Compound & Symmetry & Case & experimental value & Functional & Remark & Result \\
\hline
ZnAu2Ga & P63/mmc & on the lattice of MgAu2Ga & - & DFT-LDA & - & calculated band gap 0.00 eV \\
MgAg2F8 & I422 & on the lattice of MgCu2F8 & - & r2SCAN meta-GGA & - & median energy of the optical transitions 4.268 eV \\
tetragonal Pb2SSe & P4/mmm, no. 123 & - & - & DFT (PBEsol) & - & energy of formation -0.53 eV per atom \\
rhombohedral zinc metasilicate & R32, no. 155 & biaxial ε_∥ = -0.5%, (0001) plane & unstrained ZnSiO3 (C2/c): volume 11.05 Å³/atom (diffraction) & SevenNet-l3i5 (machine-learned potential) & - & volume 9.1 Å³ per atom \\
tetragonal RuCuAl3 & I4mm, no. 107 & [110]–[001] shear strain: +6.75% & - & HSE06 hybrid DFT & - & density of states within about 0.2 eV of the Fermi level 0.171 states/eV per atom \\
tetragonal AgPd2Zn & P4/mmm, no. 123 & initial symmetry P4/mmm & - & optB88-vdW & - & bulk modulus 130 GPa \\
orthorhombic C3Si & Imm2, no. 44 & - & - & DFT-LDA & - & volume 8.9 Å³ per atom \\
CoWSb2 & P63/mmc & - & - & r2SCAN meta-GGA & - & density 11.02 g/cm³; mean distance to the nearest neighbour 2.584 Å; lattice constant a 3.739 Å; lattice constant c 12.11 Å; mean distance from the Sb site to its 6 nearest neighbours 2.641 Å \\
C14H12O8S4 & P-1 & at 4.5 GPa & C14H12O8S4 (P-1) at ambient pressure: volume 11.43 Å³/atom (100 K, diffraction) & r2SCAN+D3(BJ) & - & volume 8.9 Å³ per atom \\
hexagonal barium monoaluminate & P6322, no. 182 & - & - & r2SCAN meta-GGA & - & mean electron mass 0.46 electron masses \\
monoclinic La2Cu2Au3 & C2/m, no. 12 & - & - & DFT (PBEsol) & - & reflectance at 589 nm 55.62 %; refractive index at 589 nm 2.490; extinction coefficient at 589 nm 3.204; refractive index at 193 nm 1.375; extinction coefficient at 193 nm 1.986 \\
trigonal PtTl2F6 & P-3m1, no. 164 & - & - & PET-MAD-S 1.6 (machine-learned potential) & - & shear modulus (Hill average) 13.62 GPa; Young's modulus (Hill average) 35.68 GPa; elastic constant C11 58.61 GPa; elastic constant C12 26.51 GPa; elastic constant C13 19.12 GPa; elastic constant C33 41.52 GPa \\
hexagonal Co4PdCu & P-6, no. 174 & uniaxially strained by +0.8% along [11-20] & - & HSE06 hybrid DFT & doubtful: the cells may be in different spin or electronic states, so their differences needn't come from the stated change & density of states within about 0.2 eV of the Fermi level 0.378 states/eV per atom; spin polarisation near the Fermi level -29.54 %; largest spin moment on one atom 2.209 μB \\
LiMgPdSn-type TiFeCoAl & - & - & - & DFT (PBEsol) & doubtful: the gap is so narrow that the bands may be crossed or inverted & calculated smallest direct gap 0.048 eV \\
CoPt3Ni4 & C2/m & - & - & r2SCAN meta-GGA & - & density of states within about 0.2 eV of the Fermi level 0.772 states/eV per atom; spin polarisation near the Fermi level -61.06 %; largest spin moment on one atom 2.075 μB \\
rhombohedral bismuth nickel oxide & R3m, no. 160 & lattice fixed to that of BiFeO3 & unstrained BiNiO3 (P-1): ordered moment 1.76 μB (for Ni, 5 K, neutron powder diffraction) & optB88-vdW & - & density of states within about 0.2 eV of the Fermi level 0.554 states/eV per atom; spin polarisation near the Fermi level -26.67 %; largest spin moment on one atom 0.286 μB \\
orthorhombic BiGa2AlN4 & Aem2, no. 39 & - & - & DFT-LDA & - & calculated band gap 0.32 eV \\
Ba3As2S8 & P-3m1 & +1.5% biaxial strain in the (0001) plane, other dimensions held & - & DFT-LDA & - & mean electron mass 0.41 electron masses \\
orthorhombic germyl chloride & Cmc21, no. 36 & under 3 GPa pressure & - & MGGAC & - & mean electron mass 0.56 electron masses \\
orthorhombic IrCuAl2 & Cmme, no. 67 & -2.4% [010] uniaxial strain, lateral dimensions fixed & - & r2SCAN meta-GGA & - & mean distance to the nearest neighbour 2.516 Å; shortest distance from Al to its first shell of neighbours 2.508 Å; longest distance from Al to its first shell of neighbours 3.116 Å \\
rhombohedral copper aluminum sulfide & R3m, no. 160 & - & CuAlS2 (chalcopyrite, I-42d): refractive index 2.4 & GAM & - & onset of strong absorption (10 per μm) 2.854 eV; reflectance at 589 nm 23.13 %; refractive index at 589 nm 2.846; extinction coefficient at 589 nm 0.137; refractive index at 193 nm 2.693; extinction coefficient at 193 nm 2.099 \\
rhombohedral BiVCl6 & R-3, no. 148 & - & - & r2SCAN meta-GGA & - & volume 25.1 Å³ per atom \\
tetragonal SrCaCoMoO6 & P4/n, no. 85 & - & - & GAM & doubtful: it includes the strain energy of another functional's geometry & energy of formation -1.81 eV per atom \\
ZrV2NiSi2 & R-3m & - & - & optB88-vdW & - & density of states within about 0.2 eV of the Fermi level 1.031 states/eV per atom \\